Compound	Symmetry	System	Method	Remark	Result	measured
In2GaAl2P5	Cm, no. 8	-	BLYP	doubtful: it includes the strain energy of another functional's geometry	mixing enthalpy with respect to Cm Ga3Al2P5 and Cm In3Al2P5 11.13 meV per atom	-
Ga3BP4	R3m, no. 160	-	DFT-PBE	-	E_form -0.23 eV/atom	-
CuPt-ordered InAlP2	R3m, no. 160	(11-20) slab, film thickness 4.0 Å	DFT-PBE	doubtful: it includes the strain energy of another functional's geometry	surface energy γ 0.57 J/m2	-
InSbTe3	R3m, no. 160	ultrathin sheet, 1-layer	PET-MAD-S 1.6 (machine-learned potential)	doubtful: it includes the strain energy of another functional's geometry	E_form -0.25 eV/atom	-
Mg5CdPb6O12	I4mm, no. 107	-	rVV10	doubtful: the cell and its end members may not have kept one structure	mixing enthalpy with respect to P4mm CdPbO2 and P4mm MgPbO2 22.46 meV per atom	-
Rh2Ni3Al10	P4/mmm, no. 123	neutral Ni-on-Rh antisite defect (Ni_Rh), 30-atom simulation cell	r2SCAN+rVV10	-	near-Fermi-level density of states (DOS, window half-width ≈ 0.4 eV) 0.408 states/eV per atom	-
CdHg3Se2Te2	Cmm2	-	DFT-PBE	-	unit cell dimension a 9.129 Å; b-axis lattice constant 9.130 Å; lattice parameter c 6.448 Å; crystallographic density Dx 6.966 g/cc; average nearest-neighbor distance 2.756 Å; average bond length from Se to its 4 closest atoms 2.740 Å	-
maslovite (PtBiTe)	-	(001) slab, film thickness 10.1 Å	MACE-MPA-0 (machine-learned potential)	-	surface energy γ 0.36 J/m2	-
zirconium dioxide	P42/nmc, no. 137	(100) slab, film thickness 10.8 Å	DFT-PBEsol	doubtful: the cells may differ in a second way, such as a distortion that only some of them made, so their differences needn't come from the stated change	average nearest-neighbor distance 2.026 Å; geometric slab thickness excluding atomic radii 9.393 Å; separation of the closest pair of atoms 1.994 Å	-
BaSrTi2O6	P4/mmm	-	BLYP	-	V/N 13.0 Å³/atom	-
TiZr2N3	P-3m1, no. 164	(10-10) slab, film thickness 8.3 Å	DFT-PBE	-	calculated band-gap energy 0.00 eV	-
HfSSe	P3m1, no. 156	ultrathin sheet, 1-layer	PBE+D3(BJ)	-	E_form -1.42 eV/atom	-
HfZrN2	C2/m, no. 12	O at the N position (O_N) (next to 2 Hf and 4 Zr), 6.25% O substitution	DFT-PBE	-	near-Fermi-level density of states (DOS, window half-width ≈ 0.4 eV) 0.326 states/eV per atom	-
Sn4C3Ge	R3m, no. 160	(11-20) slab, film thickness 3.8 Å	PBE+D3(BJ)	doubtful: it includes the strain energy of another functional's geometry	surface energy γ 0.96 J/m2	-
tin disulfide	Fd-3m, no. 227	(001) slab, film thickness 7.8 Å	DFT-PBEsol	-	EA 4.96 eV	SnS2 (2H polytype, hexagonal layered, P-3m1): electron affinity = 4.16 eV (single crystal, (001) face, 300 K, IPES and XPS secondary electron cut-off)
calcium nitride fluoride	R-3m, no. 166	neutral N vacancy (V_N), 28-atom simulation cell	DFT-PBE	-	M_tot per cell 1 μ_B; maximum atom-resolved spin moment 0.021 μ_B	-
aluminum nitride	-	ultrathin sheet	PBE+D3(BJ)	-	EA 2.40 eV	-
Y4InAlN6	P3m1, no. 156	neutral Y vacancy (V_Y) (site 1 of 4), 36-atom simulation cell	DFT-PBEsol	doubtful: the moment doesn't fit the electron count, so bands are partly filled on this k-mesh	M_tot per cell 1.946 μ_B; maximum atom-resolved spin moment 0.180 μ_B	-
Sn4S7Se	R3m, no. 160	-	RPBE	-	calculated width of the largest electronic gap close to EF 0.930 eV; calculated electronic gap between occupied and empty levels 0.930 eV	-
LaPd2Ge2	I4/mmm, no. 139	(100) slab, film thickness 6.5 Å	DFT-r2SCAN	-	work function φ 3.94 eV	-
perovskite barium stannate	-	-	LAK	-	calculated width of the largest electronic gap close to EF 1.868 eV; calculated electronic gap between occupied and empty levels 1.868 eV	band gap = 2.99 eV (cubic perovskite, single crystal, 300 K, optical absorption)
GeSiO4	P21/c, no. 14	-	DFT-PBE	-	effective mass of electrons 0.32 m_e	-
hexagonal sodium antimonide	-	-	DFT-r2SCAN	-	calculated width of the largest electronic gap close to EF 0.984 eV; calculated electronic gap between occupied and empty levels 0.984 eV	band gap = 1.1 eV (hexagonal, Na3As type, n-type)
HfNbCN	R3m, no. 160	(11-20) slab, film thickness 7.9 Å	DFT-r2SCAN	-	near-Fermi-level density of states (DOS, window half-width ≈ 0.2 eV) 0.368 states/eV per atom	-
LiSbS3	R3c	neutral S vacancy, 30-atom cell	HSE06@PBE	-	calculated width of the largest electronic gap close to EF 0.718 eV; calculated electronic gap between occupied and empty levels 0.718 eV	-
W4Co4B2AsP	Pm, no. 6	-	DFT (LDA)	doubtful: it includes the strain energy of another functional's geometry	mixing enthalpy with respect to Pmn21 W2Co2BP and Pmn21 W2Co2BAs 2.317 meV per atom	-
Si5C2Ge3	I-4m2, no. 119	(100) slab, film thickness 5.4 Å	DFT (LDA)	-	near-Fermi-level density of states (DOS, window half-width ≈ 0.2 eV) 0.409 states/eV per atom	-
TiIrSi2	P21/m, no. 11	(001) slab, film thickness 6.0 Å	DFT-r2SCAN	-	work function φ 4.99 eV	-
Na2CdPb	F-43m, no. 216	Bi at the Cd position (Bi_Cd), sublattice concentration 1/8	DFT-PBE	doubtful: it includes the strain energy of another functional's geometry	substitution energy 0.21 eV	-
Cd4Se3Te	Cm, no. 8	-	Stillinger-Weber (force field)	-	V/N 29.2 Å³/atom	-
In6P4AsSb	Cm, no. 8	Se at the P position (Se_P) (site 1 of 4), 25% Se substitution	DFT-PBE	-	calculated electronic gap between occupied and empty levels 0.000 eV	-
SnGe2SeTe2	P3m1, no. 156	-	DFT-PBE	-	V/N 28.1 Å³/atom	-